Computed values

epsilon-tantalum mononitride (P-62m, #189), +3% equibiaxial strain in (0001)
functional: DFT (PBEsol)
strain normal to the (0001) plane: -1.248 %

SnCl3 (P-31m)
functional: rev-vdW-DF2
density of states at the Fermi level: 1.144 states/eV per atom

CuPt-ordered InP₀.₅As₀.₅
functional: SevenNet-l3i5 (machine-learned potential)
energy relative to the P3m1 structure: -5.38 meV/atom

AlB₅N₄P₂ (Cm, #8)
functional: PBE+D3
remark: doubtful: it includes the strain energy of another functional's geometry
formation energy: -0.5 eV/atom

wurtzite CdSe (P63mc), -0.5% uniaxial strain along [0001]
functional: PET-OMat-S+D3(BJ) (machine-learned potential)
volume: 29 Å³/atom
experimental value: unstrained CdSe (P63mc): volume = 28.05 Å³/atom (diffraction)

WMo3SeTe7 (P3m1), -1.5% biaxial strain in the (0001) plane
functional: rev-vdW-DF2
calculated band gap: 0.7 eV

Ir₃Co (Cmmm, #65)
functional: DFT (PBEsol)
density of states within about 0.4 eV of the Fermi level: 1.185 states/eV per atom
largest spin moment on one atom: 1.301 μB

MgGaAlSe₄ (I-4, #82)
functional: DFT (PBEsol)
hole mass (harmonic mean over directions): 0.644 m_e

CsCl-type CsBr (Pm-3m), at 2 GPa
functional: HSE06@PBE
calculated smallest direct gap: 5.924 eV
experimental value: CsBr (CsCl type, Pm-3m) at ambient pressure: band gap = 7.3 eV (mostly low-temperature values)

Sr₂ScTaO₆ (Pmm2, #25)
functional: WC
formation energy: -3.5 eV/atom

AsCoO₃ (P4mm, #99), at a pressure of 5 GPa
functional: DFT (PBE)
volume: 10 Å³/atom

ErCoAgB₂ (I-4m2, #119)
functional: PBEsol+SOC
density of states within about 0.2 eV of the Fermi level: 1.604 states/eV per atom
largest spin moment on one atom: 2.480 μB